crystal & space group & case & functional & volume [Å³/atom] & experiment \\
\hline
Al2NP & P3m1 & - & DFT (LDA) & 14.7 & - \\
monoclinic Al$_{2}$YSc$_{3}$N$_{6}$ & #8 & - & DFT (r2SCAN) & 13.3 & - \\
BAl3N4 & P-43m & - & DFT (LDA) & 9.1 & - \\
H4CoO2Cl2 & C2/m & - & DFT-PBEsol & 12.6 & volume = 12.24 Å³/atom (298 K, diffraction) \\
Li2SnF6 & P-31m & - & DFT-PBEsol & 11.0 & - \\
Al3NO3 & R-3m & +2% uniaxial strain along [0001] & PET-OMat-S+D3(BJ) (machine-learned potential) & 9.3 & - \\
zinc-blende cadmium sulphide & - & -1.5% axial strain in the [001] direction & PET-OMAD-S (machine-learned potential) & 24.7 & unstrained CdS (F-43m): volume = 24.81 Å³/atom (diffraction) \\
monoclinic PtZrAs$_{2}$Cl$_{2}$ & #10 & at 6 GPa & PBE+D3(BJ) & 18.9 & - \\
trigonal In$_{2}$AlGa$_{3}$N$_{6}$ & #157 & -3% axial strain in the [1$\bar{1}$00] direction & GFN1-xTB (tight binding) & 13.9 & - \\
GeSi2O6 & C222 & +2% biaxial strain in the (010) plane & DFT-PBE & 15.1 & - \\
hexagonal cobalt(II) selenide & #194 & - & DFT-PBE & 14.6 & volume = 15.12 Å³/atom (diffraction) \\
rhombohedral AlIn$_{6}$Sb$_{7}$ & #146 & - & PET-OMat-S (machine-learned potential) & 35.5 & - \\
orthorhombic Cr$_{2}$PBr$_{2}$I & #25 & ISPIN = 1 & DFT (LDA) & 20.3 & - \\
orthorhombic PtGd$_{3}$Ge$_{2}$ & #62 & - & PBE+U & 24.4 & - \\
wurtzite CdTe & P63mc & at 1.5 GPa & PET-OMat-S (machine-learned potential) & 35.0 & CdTe (F-43m) at ambient pressure: volume = 34.01 Å³/atom (diffraction) \\
cubic manganese chromite & #227 & - & DFT-PBE & 10.8 & volume = 10.72 Å³/atom (diffraction) \\
HoCoCd$_{2}$Ga$_{3}$ & P$\bar{4}$m2 & under biaxial strain of +1.5% in the (001) plane & DFT-PBE & 19.8 & - \\
rhombohedral ordered Cd$_{0.5}$Zn$_{0.5}$Se & #160 & - & DFT-PBE & 26.7 & - \\
WO3 & Pm-3m & +1% biaxial strain in the (001) plane & DFT (r2SCAN) & 14.1 & unstrained WO3 (P21/c): volume = 13.22 Å³/atom (diffraction) \\
wurtzite InSb & P63mc & +0.75% uniaxial strain along [1-100] & DFT (r2SCAN) & 35.4 & unstrained InSb (F-43m): volume = 33.98 Å³/atom (diffraction) \\
triclinic AlSc$_{2}$YN$_{4}$ & #1 & P1 chemical order, 58% hetero-pairs & DFT-PBEsol & 11.4 & - \\
Sr2PbTiO6 & P4/mmm & - & DFT (r2SCAN) & 13.6 & - \\
cubic perovskite thallium manganese fluoride & - & - & DFT-PBE & 15.9 & - \\
trigonal Al$_{3}$IrPt$_{4}$ & #156 & - & MACE-MPA-0 (machine-learned potential) & 14.9 & - \\